Calculated properties

rVV10 predicts that triclinic C₄H₄GaI₃N₂ [No. 2] ((001) plane strained biaxially by -1.6%) (remark: doubtful) has an effective mass of electrons of 6.63 mₑ. PBEsol+DMFT predicts that thortveitite-type manganese(II) pyrovanadate ((001) plane strained biaxially by -2.4%) has a computed E_g of 2.58 eV. In the lab, unstrained Mn2V2O7 (beta, monoclinic thortveitite-like, C2/m) shows a band gap of 1.75 eV (powder, UV-vis diffuse reflectance). BEEF-vdW predicts that tetragonal CuNb₇ [No. 139] (applied [001]–[100] shear of +5.4%) has a near-Fermi-level density of states (DOS, window half-width ≈ 0.2 eV) of 1.078 states/eV per atom. HSE06+BSE gives rhombohedral CS₁₄ [No. 166] (under an applied pressure of 1.5 GPa) a binding energy E_b of the lowest-energy direct exciton of 1.137 eV and an E_X (lowest bright state) of 3.104 eV. HSE06 predicts that orthorhombic chromium diarsenide [No. 34] (under an applied pressure of 10 GPa) has a maximum local spin moment of 2.808 μ_B. PBE gives orthorhombic CoNdB₄ [No. 55] a formation energy of -0.45 eV/atom. r2SCAN+D3(BJ)-ATM predicts that monoclinic RuKO₃ [No. 14] ((001) plane strained biaxially by +1%) has a maximum local spin moment of 0.482 μ_B. r2SCAN gives rhombohedral AlTiO₃ [No. 160] a formation energy of -2.85 eV/atom.